Computed values

[PBEsol+D3] tetragonal Ca3Ga2O6 (space group I4/mmm, No. 139), [100] axis strained uniaxially by -1%: theoretical minimum direct band gap = 2.383 eV
[vdW-DF2] CF4 (space group C2/c): theoretical minimum direct band gap = 8.958 eV
[DD-PBE0] rhombohedral LaO3Y (space group R-3, No. 148), (11-20) in-plane biaxial strain of -1.5%: theoretical minimum direct band gap = 6.622 eV
[hybrid DFT (HSE06)] trigonal Be3HgS3Te (space group P3m1, No. 156): theoretical minimum direct band gap = 1.332 eV
[hybrid DFT (HSE06)] tetragonal Ag2LiSe4Ta (space group I-4, No. 82), uniaxially strained by -4.5% along [100], zero transverse strain: theoretical minimum direct band gap = 2.495 eV, strain energy Es = 8.439 meV atom⁻¹, uniaxial stress σ (positive in tension) = -2.371 GPa
[r2SCAN0] InGaSSe (space group R3m), -1.6% biaxial strain in the (0001) plane: theoretical minimum direct band gap = 2.829 eV
[r2SCAN+rVV10] triclinic C18H12N4 (space group P-1, No. 2), P = 1.5 GPa: theoretical minimum direct band gap = 1.457 eV
[HSE06+D3(BJ)] CO2 (space group C2/c), at 6 GPa: theoretical minimum direct band gap = 8.880 eV, hole effective mass (harmonic mean over directions) = 2.350 m0
[DFT (r2SCAN)] Ba2Ca2Sb2Se (space group I4/mmm): theoretical minimum direct band gap = 0.914 eV
[DFT (r2SCAN)] tetragonal Cu2MoSe4 (space group I-42m, No. 121), under +3.6% shear between [100] and [001]: theoretical minimum direct band gap = 1.229 eV
[DD-RSH-CAM] wolframite-type GaO4Ta, (010) in-plane biaxial strain of +1%: theoretical minimum direct band gap = 6.575 eV
[hybrid DFT (HSE06)] tetragonal B2Ca2O7Si (space group P-421m, No. 113), [100] axis strained uniaxially by -2%: theoretical minimum direct band gap = 7.902 eV
[HSE06+D3] monoclinic GeS2Se2Sn (space group Cm, No. 8): theoretical minimum direct band gap = 1.276 eV
[DFT (PBEsol)] alpha-TeO2 (space group P41212): theoretical minimum direct band gap = 2.875 eV [lab value: smallest direct gap = 3.79 eV (alpha-TeO2 (paratellurite), powder, diffuse reflectance spectroscopy)]
[HSE06+D3(BJ)] C28H26N4S4 (space group P-1) (remark: doubtful: the cell isn't fully relaxed): theoretical minimum direct band gap = 1.302 eV
[GW (G0W0 from r2SCAN)] C4H5NO3 (space group P212121), at 1 GPa: theoretical minimum direct band gap = 7.368 eV
[GFN1-xTB (tight binding)] rhombohedral C5Si4Zr (space group R3m, No. 160), fixed TiSi4C5 cell: theoretical minimum direct band gap = 0.995 eV
[hybrid DFT (HSE06)] tetragonal O6Pb2WZn (space group I4/m, No. 87): theoretical minimum direct band gap = 3.646 eV
[hybrid DFT (HSE06)] rhombohedral AgC2KN2 (space group R-3m, No. 166), [1-100] axis strained uniaxially by -3%: theoretical minimum direct band gap = 4.692 eV
[WC] LiNbO3-type ZnTiO3 (space group R3c): theoretical minimum direct band gap = 2.970 eV [lab value: ZnTiO3 (R-3): band gap = 3.1 eV]
[DD-RSH-CAM] tetragonal AgH4NSe4W (space group I-4, No. 82): theoretical minimum direct band gap = 2.600 eV, median of the energy distribution of optical transitions = 5.281 eV
[DFT (r2SCAN)] rhombohedral CdF6W (space group R-3, No. 148) (remark: doubtful): theoretical minimum direct band gap = 0.522 eV
[GW (G0W0 from PBE)] BrH phase III (space group Cmc21, No. 36): theoretical minimum direct band gap = 7.164 eV
[hybrid DFT (HSE06)] trigonal HfS8TiZr2 (space group P-3m1, No. 164): theoretical minimum direct band gap = 1.308 eV